DFT results

compound  symmetry  case  functional  longitudinal speed of sound in a polycrystal [km/s]  transverse speed of sound in a polycrystal [km/s]  elastic Debye temperature [K]  experimental value
ordered Na0.5Li0.5TaO3  Fm-3m  -  MACE-MPA-0+D3(BJ) (machine-learned potential)  7.102  3.945  565.7  -
NaCl-type mercuric sulfide  -  -  GGA-PBEsol  3.402  1.466  180.5  HgS (cinnabar, P3121): longitudinal speed of sound = 2.4 km/s, transverse speed of sound = 1.27 km/s; HgS (phase not stated): Debye temperature = 152 K (calorimetric, extrapolated to 0 K)
wurtzite indium(III) phosphide  P6_3mc  -  GGA-PBE  4.696  2.605  290.0  InP (F-43m): longitudinal speed of sound = 5.13 km/s, transverse speed of sound = 3.08 km/s, Debye temperature = 321 K
rock-salt zinc telluride  Fm-3m  -  GGA-PBE  3.482  1.734  200.7  ZnTe (F-43m): longitudinal speed of sound = 3.8 km/s (298 K), Debye temperature = 220 K (from elastic constants, from measured elastic constants)
TiNb  Cmmm  -  GGA-PBE  5.298  2.339  302.2  TiNb (alloy, Im-3m): Debye temperature = 236 K (calorimetric, low-temperature specific heat)
cubic antiperovskite Ca3OPb  -  -  optB88-vdW  4.878  3.065  355.6  -
zinc-blende beryllium selenide  -  -  MACE-MPA-0 (machine-learned potential)  6.008  3.376  428.6  -
cubic titanium(IV) sulfide  Fd-3m  -  PBE+D3(BJ)  5.484  3.173  396.7  TiS2 (P-3m1): Debye temperature = 234 K (calorimetric, from T^3 term, counting one atom per mole, low-temperature heat capacity)
V4CN3  Pm-3m  at 7.5 GPa  PET-OMat-S (machine-learned potential)  9.380  4.988  808.7  -
RuO2 (ruthenium oxide)  Pa-3  -  MACE-MPA-0 (machine-learned potential)  7.725  3.961  612.6  RuO2 (P42/mnm): Debye temperature = 587 K (single crystal, calorimetric, T^3 term of specific heat)
cubic tin monophosphide  -  -  PET-OMat-S (machine-learned potential)  4.607  2.687  317.1  -
cubic BaZrO3  Pm-3m  on the lattice of SrZrO3  MACE-MPA-0+D3(BJ) (machine-learned potential)  7.106  3.955  537.2  unstrained BaZrO3 (Pm-3m): Debye temperature = 544 K (from elastic constants, ultrasonic pulse echo)
NbN  Fm-3m  -  PET-OMAD-S (machine-learned potential)  8.244  4.446  674.8  Debye temperature = 363 K (calorimetric, heat capacity); NbN (hexagonal epsilon-NbN, P63/mmc): longitudinal speed of sound = 8.77 km/s (ceramic, 300 K, ultrasonic interferometry), transverse speed of sound = 4.91 km/s (ceramic, 300 K, ultrasonic interferometry)
As4Sn3  P-43m  -  PET-OMat-S (machine-learned potential)  3.304  1.950  209.2  -
ordered Si0.5Sn0.5  P6_3/mmc  -  GGA-PBEsol  4.298  2.107  251.9  -
L12 Pt3Pb  Pm-3m  -  PET-OMat-S (machine-learned potential)  3.482  1.467  190.0  -